First-principles data

Q: What does DFT (PBE) give for the (11-20) surface of NaMoO2 in R-3m (5.7 Å film)?
A: The ionization potential (IP) is 1.95 eV.

Task: estimate the DFT (PBE) result for ordered Mg$_{0.2}$Zn$_{0.8}$S$_{0.8}$Se$_{0.2}$(11$\bar{2}$0) surface in R3m, rhombohedral (3.9 Å thick film).
Answer: ionization potential (IP) 6.26 eV

Task: estimate the HSE06@PBE result for a neutral tellurium vacancy in a sheet of ordered AlTe$_{0.5}$Se$_{0.5}$ (36-atom simulation cell) (remark: doubtful).
Answer: ionization potential (IP) 5.54 eV

Q: What does r2SCANh give for BaBiO2Cl in Cmcm?
A: The theoretical min. direct gap is 4.532 eV.
As measured, it has a band gap of 3.71 eV (powder, UV-vis diffuse reflectance).

Q: What does PET-OMat-S (machine-learned potential) give for Co8GeSi7 in R3?
A: The C44 is 106.0 GPa.

Task: estimate the DFT (r2SCAN) result for iron substituting for manganese in manganese aluminate spinel in Fd$\bar{3}$m, cubic (1-in-8 replacement).
Answer: net spin magnetic moment per cell 1 μ_B and highest spin magnetic moment among all atomic sites 3.946 μ_B

Task: estimate the DFT (PBE) result for a freestanding sheet of 1T-niobium diselenide in P$\bar{3}$m1, trigonal (thickness of 2 layers).
Answer: work function 4.98 eV
As measured, NbSe2 (P63/mmc) has a work function of 5.9 eV.

Q: What does hybrid DFT (HSE06) give for a neutral molybdenum antisite on the tellurium site (site 5 of 7) in ordered MoSe$_{0.25}$Te$_{1.75}$ in P3m1, trigonal (36-atom simulation cell)?
A: The theoretical max. energy gap near E$_{F}$ is 0.326 eV and the theoretical HOMO-LUMO gap is 0.000 eV.

Task: estimate the DFT (r2SCAN) result for M-carbon (C) in C2/m.
Answer: crystal density 3.366 g/cc, average distance from each atom to its closest neighbor 1.522 angstrom, cell length a 9.170 angstrom, b 2.518 angstrom, lattice constant c 4.138 angstrom and cell angle beta (conventional cell) 97.02 deg
Experimentally, C (phase not stated) has a density of 3.5 g/cm³ (293 K, higher of two allotrope values).

Q: What does r2SCAN+SOC give for a neutral antimony vacancy in indium antimonide-I (supercell of 32 atoms, under indium-rich conditions) (remark: doubtful: it includes the strain energy of another functional's geometry)?
A: The defect formation energy is 2.44 eV.

Task: estimate the DFT (PBE) result for CuFeOSe(11$\bar{2}$0) surface in P3m1, trigonal (5.2 Å thick film) (remark: not the ground state).
Answer: average distance from each atom to its closest neighbor 2.023 angstrom, distance between the top and bottom atomic planes of the slab 4.564 angstrom and smallest interatomic separation 1.819 angstrom

Task: estimate the MACE-MPA-0 (machine-learned potential) result for Cu$_{3}$In$_{2}$O$_{6}$Sc(010) surface in C2/m, monoclinic (4.9 Å thick film).
Answer: surface energy σ 0.92 J/m²